Calculated properties

When Tl₄CsBrF₄ in Cmcm is calculated with r²SCAN+rVV10, the crystallographic density Dx is 7.30 g/cm^3, the decomposition energy ΔEd (compound minus competing phases) is 20 meV per atom and the E_coh is 3.43 eV/atom. When Gd2PtBi in Pm-3m is calculated with r²SCAN, the ΔHf is -0.91 eV/atom. When K2HfI6 in P-3m1 is calculated with HSE, the computed smallest valence-to-conduction band separation at the same k-point is 3.03 eV. We ran PBEsol+DMFT at 600 K with a fixed double counting on Ni₁₂Na₂As₇ in P6̄ (double counting: fixed, kelvin: 600) and found that its magnetic-ion contribution to the states at the poorer edge of the DMFT gap (0 if there is no gap or a wide band sets it) is 0.0 %. When CsBaFe4As4 in Cmmm is calculated with r²SCAN, the net magnetic moment μ is 0.00 Bohr magnetons per atom. We ran an optimally tuned hybrid (PBE-based, with a spin-orbit correction) on Ac₂O₂Te in I4/mmm and found that its computed optimally tuned hybrid-functional separation between the lowest direct gap and the fundamental gap is 0.06 eV. We ran r²SCAN on Zn₄Cu₂PtRh in I4/mmm and found that its volume is 13.2 Å³ per atom. When MgNaF₃ in Pnma is calculated with r²SCAN, the crystallographic density Dx is 3.12 g/cm^3, the decomposition energy ΔEd (compound minus competing phases) is -24 meV per atom and the E_coh is 4.60 eV/atom. Measurements on it find a density of 3.03 g/cm³ (neighborite, measured specific gravity). We ran r²SCAN on Cr₂Ba₂CsF₁₁ in I4/mmm and found that its volume is 17.2 Å³ per atom. In the lab, it shows a volume of 17.24 Å³/atom (293 K, diffraction). We ran r²SCAN on CuMgP in F4̄3m and found that its crystallographic density Dx is 4.05 g/cm^3, its decomposition energy ΔEd (compound minus competing phases) is 57 meV per atom and its E_coh is 3.45 eV/atom. We ran PBE+U linear response, Monte Carlo on V₃O₅ in P1̄ (transition: Curie) and found that its Curie point from linear-response theory is 145 K. We ran r²SCAN on CaP2N4 in I-4 and found that its net magnetic moment μ is 0.00 Bohr magnetons per atom. When La2MgCo6 in I41/amd is calculated with GGA-PBE, the net magnetic moment μ is 0.65 Bohr magnetons per atom. We ran r²SCAN+U on VClF2 in C2/c and found that its net magnetic moment μ is 0.00 Bohr magnetons per atom. We ran r²SCAN on Mn in Im-3m and found that its site magnetic moment (max.) is 3.84 μ_B, its μ0M is 0.00 T, its abs(P(EF)) is 0.0 % and its energy by which FM order is favored over the best competing order is -259.3 meV per magnetic atom. In the lab, Mn (α) shows an ordered moment of 1.9 μB (for Mn, site I). When NaNiF3 in R3c is calculated with r²SCAN+U, the crystallographic density Dx is 3.97 g/cm^3 and the decomposition energy ΔEd (compound minus competing phases) is 14 meV per atom. We ran r²SCAN on Pb₉Cs₄ in R32 and found that its ΔHf is -0.30 eV/atom. We ran GGA-PBEsol on Al₂Be₂MgN₄ in P3̄m1 and found that its net magnetic moment μ is 0.00 Bohr magnetons per atom. We ran HSE on PtNa₂H₄ in I4/mmm and found that its computed smallest valence-to-conduction band separation at the same k-point is 3.25 eV, its crystallographic density Dx is 4.42 g/cm^3 and its decomposition energy ΔEd (compound minus competing phases) is -41 meV per atom. We ran r²SCAN on PtSr₂H₄ in I4/mmm and found that its volume is 14.7 Å³ per atom. When Ti2PbC in P63/mmc is calculated with r²SCAN+rVV10, the crystallographic density Dx is 8.48 g/cm^3, the decomposition energy ΔEd (compound minus competing phases) is -37 meV per atom, the E_coh is 5.87 eV/atom and the density of states at the Fermi energy is 0.50 per eV per atom. Experimentally, it has a density of 8.55 g/cm³ (theoretical density from lattice parameters). When LiRbS in P4/nmm is calculated with r²SCAN, the computed energy band gap is 3.43 eV. We ran r²SCAN+U on CoMgB₂O₅ in P1̄ and found that its volume is 9.6 Å³ per atom. When Pd₂Co₃Th in P6/mmm is calculated with the learned potential PET-OMATPES, at its own relaxed structure and not DFT's, the mean atomic volume of the MLFF-optimized structure is 16.18 Å³ per atom, the MLIP formation energy (MLIP-relaxed structures) is -0.298 eV/atom and the MLIP energy above competing phases (MLIP-relaxed structures) is 166 meV per atom.